First-principles data

Task: estimate the PBEsol result for the (010) surface of Co2Pd6Ni (space group Fmmm) (11.1 Å film).
Answer: nearest-neighbor distance averaged over all atoms 2.546 Å, z_max − z_min of the slab's atomic positions 8.982 Å and minimum interatomic distance 2.535 Å

Task: estimate the PBEsol result for Ag2Ni4Mg5Li7 (space group No. 8).
Answer: formation energy 0.00 eV/atom

Q: What does HLE17 give for ordered Mg0.25Cd0.5Zn0.25S0.75Te0.25 (space group No. 6)?
A: The orientationally averaged effective hole mass (harmonic average) is 0.464 m_0.

Q: What does r2SCAN give for an Al3Cu2Ag3(11-20) slab (space group No. 156) (5.7 Å slab)?
A: The workfunction is 4.22 eV.

Task: estimate the HSE06 result for a Zn2IrY8(110) slab (space group No. 12) (4.8 Å slab).
Answer: calculated electronic band gap 0.00 eV

Task: estimate the PBEsol result for Sn2Sr3GeF18 (space group No. 71).
Answer: cell volume per atom 20.2 Å³ per atom

Q: What does HSE06 give for a P_i (q = 0) center in Ni2YGeP (space group No. 107) (25 atoms per supercell)?
A: The density of states N(E) averaged over approximately E_F ± 0.4 eV is 0.313 states/eV per atom.

Q: What does r2SCAN+D4 give for an AlAg(001) slab (space group No. 227) (10.0 Å slab)?
A: The surface energy γ is 1.29 J/m².

Task: estimate the r2SCAN result for Nb2Hf2C3 (space group No. 12).
Answer: density of states N(E) averaged over approximately E_F ± 0.2 eV 0.297 states/eV per atom

Q: What does PET-OMat-S (machine-learned potential) give for PbYb (space group No. 123)?
A: The cell volume per atom is 27.5 Å³ per atom.
Experimentally, PbYb (P4/mmm) has a volume of 28.72 Å³/atom (diffraction).

Q: What does PBEsol give for a Co3Cr(0001) slab (space group No. 194) (7.8 Å slab) (remark: doubtful)?
A: The nearest-neighbor distance averaged over all atoms is 2.375 Å, the z_max − z_min of the slab's atomic positions is 5.834 Å and the minimum interatomic distance is 2.369 Å.

Task: estimate the r2SCAN result for a (10-11)-oriented surface of Li2ZrF6 (dilithium hexafluorozirconate) (space group No. 162) (6.3 Å slab).
Answer: electron affinity 2.92 eV

Q: What does HISS+SOC give for an ordered In0.25Al0.75P0.5Sb0.5(11-20) slab (space group No. 156) (4.2 Å slab)?
A: The ionization energy is 6.03 eV.

Task: estimate the r2SCAN-L result for an Al_Si center (site 1 of 3) in GaPt3Sr2Si4 (space group No. 21) (1/12 substitution) (remark: doubtful: it includes the strain energy of another functional's geometry).
Answer: ΔE_sub -0.52 eV

Q: What does HSE06 give for an In2RuMg(010) slab (space group No. 63) (10.5 Å slab) (remark: doubtful: it includes the strain energy of another functional's geometry)?
A: The surface energy γ is 0.75 J/m².

Task: estimate the r2SCAN result for a Cu_Ga center in GaPt4Si (space group No. 123) (1/4 substitution).
Answer: unit-cell edge length a 4.045 Å, cell length c 5.783 Å, average distance from the dopant site to its 8 nearest neighbors 2.509 Å and volumetric strain based on volume per atom -0.394 %

Q: What does PBEsol give for NiCo5S8 (space group No. 216)?
A: The density of states N(E) averaged over approximately E_F ± 0.4 eV is 0.596 states/eV per atom.

Q: What does HISS give for a neutral Pd interstitial in PtPd3Te8 (space group C2/m) (36-atom cell)?
A: The density of states N(E) averaged over approximately E_F ± 0.4 eV is 0.352 states/eV per atom.

Task: estimate the r2SCAN result for a V_Hf (q = 0) center in HfPbK2Se4 (space group No. 10) (32 atoms per supercell).
Answer: calculated max. energy gap near E_F 1.721 eV and calculated HOMO-LUMO gap 0.037 eV

Task: estimate the optB88-vdW result for AuSnTa6 (space group No. 200) (remark: doubtful: it includes the strain energy of another functional's geometry).
Answer: alloy formation enthalpy from the Pm-3n parent compounds Ta3Sn and Ta3Au 32.28 meV atom⁻¹

Q: What does r2SCAN give for a Co_Ni center in GaNi2La2 (space group No. 127) (1/12 substitution)?
A: The ΔE_sub is 0.84 eV.

Q: What does HSE06 give for the (10-10) surface of BaPd2Au (space group R-3m) (8.0 Å film)?
A: The calculated electronic band gap is 0.00 eV.

Task: estimate the r2SCAN+SOC result for ordered Pt4Zn0.5Cd2.5Al (space group No. 38) (remark: doubtful: it includes the strain energy of another functional's geometry).
Answer: formation energy -0.51 eV/atom

Q: What does PBEsol give for an O_N center (next to 3 Mo and 3 W) in CrMo2WN4 (space group No. 187) (1/16 substitution)?
A: The density of states N(E) averaged over approximately E_F ± 0.4 eV is 0.568 states/eV per atom.